Within LDA, FeCo (#166) is found to have a magnetization M of 0.00 μB per atom. In experiments on FeCo (CsCl type (B2), Pm-3m), the saturation moment per atom is 2.35 μB (atomically ordered).
Within GGA-PBEsol, VTaN2 (#44) (ε_[010] = -3%, uniaxial) is found to have an atomic volume of 9.5 A^3/atom.
Co3CdO4 (#156) was studied in HSE, where its magnetization M equals 1.12 μB per atom.
Within SevenNet-l3i5 (machine-learned potential), AuInO (#123) (remark: doubtful: the cell is unstable against strain in DFT) is found to have an elastic constant C11 of 159.0 GPa, an elastic constant C12 of 139.3 GPa, an elastic constant C13 of 6.14 GPa, an elastic constant C33 of 153.3 GPa and an elastic constant C44 of 10.69 GPa.
Within MACE-MPA-0 (machine-learned potential), HT-lithium cobaltate (at 10 GPa) is found to have an atomic volume of 8.0 A^3/atom. Experiment gives LiCoO2 (R-3m) at ambient pressure a volume of 8.06 Å³/atom (diffraction).
Li2Cu2SeTe (P4mm) was studied in GGA-PBEsol, where its Voigt–Reuss–Hill shear modulus equals 20.67 GPa, its isotropic Young's modulus in the Voigt–Reuss–Hill (VRH) scheme equals 54.39 GPa, its elastic constant C11 equals 110.3 GPa, its elastic constant C12 equals 7.65 GPa and its elastic constant C13 equals 33.83 GPa.
Within GGA-PBEsol, delafossite copper indium oxide is found to have an atomic volume of 13.5 A^3/atom. Experiment gives it a volume of 13.60 Å³/atom (diffraction).
ordered W0.25Mo0.75S2 (#25) ((001)-plane biaxial strain: +0.8%) was studied in GFN1-xTB (tight binding) (remark: doubtful: it relaxed to a cell whose proportions differ from the given one's by over 8%), where its conduction-band effective mass equals 0.82 mₑ.
Ru3TiO8 (#71) (+1.6% biaxial (001) strain at constant perpendicular cell length) was studied in PET-OMat-S (machine-learned potential), where its strain energy Es equals 9.991 meV per atom and its mean biaxial stress (tension positive) equals 8.902 GPa.
Within PBE+D3, Ga2NSb (#156) is found to have a N(E) within ~0.2 eV of EF of 0.352 states/eV per atom.
ordered Hf0.5Zr0.5N (#123) (+3% biaxial (001) strain at constant perpendicular cell length) was studied in GGA-PBE (remark: without LO-TO splitting), where its ω_max(Γ) equals 482 cm-1.
tetragonal BiOCl (P4/nmm) (at 4 GPa) was studied in PBE+D3(BJ), where its lowest Γ-point phonon frequency excluding acoustic modes (imaginary reported as negative) equals 75.79 cm-1.
YSc (P-6m2) (-1.2% biaxial strain in the (0001) plane) was studied in GGA-PBEsol, where its lowest Γ-point phonon frequency excluding acoustic modes (imaginary reported as negative) equals 110.2 cm-1.
ordered GaAs0.75Sb0.25 (#8) was studied in r²SCAN+D4, where its formation energy from the elements equals -0.35 eV/atom.
ordered Sn0.3Ge0.7 (#160) ((0001)-plane biaxial strain: +0.75%) was studied in GGA-PBE, where its N(E) within ~0.2 eV of EF equals 0.118 states/eV per atom, its strain energy Es equals 0.929 meV per atom and its mean biaxial stress (tension positive) equals 0.777 GPa.
rock-salt lithium bromide (#225) was studied in r²SCAN, where its calculated direct band gap equals 5.995 eV. In the lab, LiBr (Fm-3m) shows a band gap of 7.95 eV (NaCl structure).
Within rVV10, Ge2Au2Te5 (#156) is found to have a mass density of 8.015 g/cc and a mean nearest-neighbour distance of 2.919 Å.
Within PET-OMat-S (machine-learned potential), Zn3NCl3 (#221) is found to have a lowest Γ-point phonon frequency excluding acoustic modes (imaginary reported as negative) of -185.9 cm-1.
InPS4 (I-4) was studied in LDA, where its formation energy from the elements equals -0.47 eV/atom.
Within GGA-PBEsol, Al3AgNi (#156) is found to have an atomic volume of 15.3 A^3/atom.
Within SCAN, Au4LaCsO8 (#82) (remark: doubtful: it includes the strain energy of another functional's geometry) is found to have a formation energy from the elements of -1.20 eV/atom.
Pb2Ru3La (#191) was studied in GGA-PBE, where its N(E) within ~0.2 eV of EF equals 1.187 states/eV per atom, its spin polarisation in the vicinity of the Fermi level equals -21.75 % and its largest local magnetic moment (spin contribution) equals 0.394 μB.
ordered AlAs0.5P0.5 (#156) ((10-10)-plane biaxial strain: +3%) was studied in GLLB-SC, where its calculated direct band gap equals 2.923 eV.
LuTaO4 (lutetium orthotantalate) (#65) was studied in MACE-MPA-0 (machine-learned potential), where its bulk modulus equals 182 GPa.